First-principles data

Ga₄Al₂NP₅ [P3m1, #156] by PBE0 → theoretical largest spacing between adjacent energy levels near the Fermi level 1.196 eV, theoretical energy gap between occupied and unoccupied states 1.196 eV
ZrSn₃S₇Se [P3m1, #156] by HSE06+D3(BJ) → theoretical largest spacing between adjacent energy levels near the Fermi level 1.418 eV, theoretical energy gap between occupied and unoccupied states 1.418 eV
Cu₃Nb₂O₈ [P-1, #2] by HSE (remark: not the ground state) → theoretical largest spacing between adjacent energy levels near the Fermi level 2.930 eV, theoretical energy gap between occupied and unoccupied states 2.930 eV, maximum site-projected spin moment 0.761 Bohr magnetons; vs experiment: ordered moment = 0.69 μB (triclinic, polar helicoidal magnetic phase, powder, for Cu, 1.6 K); Cu3Nb2O8 (P-1): band gap = 2.5 eV (film, 145 nm, 295 K, UV-vis absorption edge)
FrTlCl3 [R-3] by GGA-PBEsol → theoretical largest spacing between adjacent energy levels near the Fermi level 1.113 eV, theoretical energy gap between occupied and unoccupied states 0.878 eV